First-principles data

compound & symmetry & system & functional & remark & result & expt. \\
\hline
GaSbSeTe$_{2}$ & - & ultrathin sheet & HSE06 & - & valence band maximum below the vacuum level 5.4 eV & - \\
Na2KAlF6 & Fm-3m & - & PBE & - & computed smallest valence-to-conduction band gap at the same k-point 5.347 eV & - \\
InGaO$_{3}$ & R32, rhombohedral & under biaxial strain of -0.75% in the (0001) plane & PBE & - & mean atomic volume 12 A^3/atom & unstrained InGaO3 (P63/mmc): volume 11.42 Å³/atom (diffraction) \\
PbSi$_{3}$C$_{2}$Ge$_{2}$ & Cmm2, orthorhombic & pressure: 5 GPa & PBEsol & - & electronic density of states near the Fermi level (within about 0.2 eV) 0.261 states/eV per atom & - \\
KScNb$_{2}$O$_{6}$ & P4/mmm, tetragonal & - & MACE-MPA-0 (machine-learned potential) & - & mean atomic volume 13 A^3/atom & - \\
RuNiAl$_{2}$ & P4/mmm, tetragonal & under biaxial strain of +2% in the (110) plane & PET-MAD-S 1.6 (machine-learned potential) & - & mean atomic volume 13 A^3/atom & - \\
Sr2HfTiO6 & I4/m & - & MACE-MPA-0 (machine-learned potential) & - & frequency of the lowest Γ-point optical mode (negative values denote imaginary frequencies) -39.68 cm⁻¹ & - \\
Cu$_{3}$Ni$_{3}$In$_{2}$Sb$_{2}$ & Pmm2, orthorhombic & - & PBEsol & - & electronic density of states near the Fermi level (within about 0.2 eV) 0.371 states/eV per atom & - \\
ZrWSi4 & P2 & - & MACE-MPA-0 (machine-learned potential) & - & mean atomic volume 15 A^3/atom & - \\
NbMoS$_{4}$ & P$\bar{6}$m2, hexagonal & - & LDA & - & mean atomic volume 18 A^3/atom & - \\
CuO$_{2}$ (copper peroxide) & Cmcm, orthorhombic & - & MACE-MPA-0 (machine-learned potential) & doubtful: it includes the strain energy of another functional's geometry & formation energy per atom -0.2 eV/atom & - \\
ordered Ge$_{1.5}$Si$_{1.5}$N$_{4}$ & C2, monoclinic & - & RPBE+D3 & doubtful & hole effective mass (harmonic mean over directions) 1.408 m₀ & - \\
K2NiF4-type Sr$_{2}$MoO$_{4}$ & - & - & rSCAN & - & computed energy gap 0.0 eV & band gap 0 eV (a metal, no gap) \\
MnFeCo$_{3}$Ni$_{3}$ & R$\bar{3}$m, rhombohedral & under biaxial strain of -1.5% in the (0001) plane & PBEsol & doubtful & elastic strain energy 8.352 meV atom⁻¹ & - \\
PbCuS$_{2}$ & P4/mmm, tetragonal & - & PBE & - & electronic density of states near the Fermi level (within about 0.2 eV) 0.605 states/eV per atom; Fermi velocity averaged over the Fermi surface 4.774 10⁵ m/s & - \\
Mo$_{4}$GaCP$_{2}$ & P$\bar{3}$m1, trigonal & - & SevenNet-0 (machine-learned potential) & - & mean atomic volume 14 A^3/atom & - \\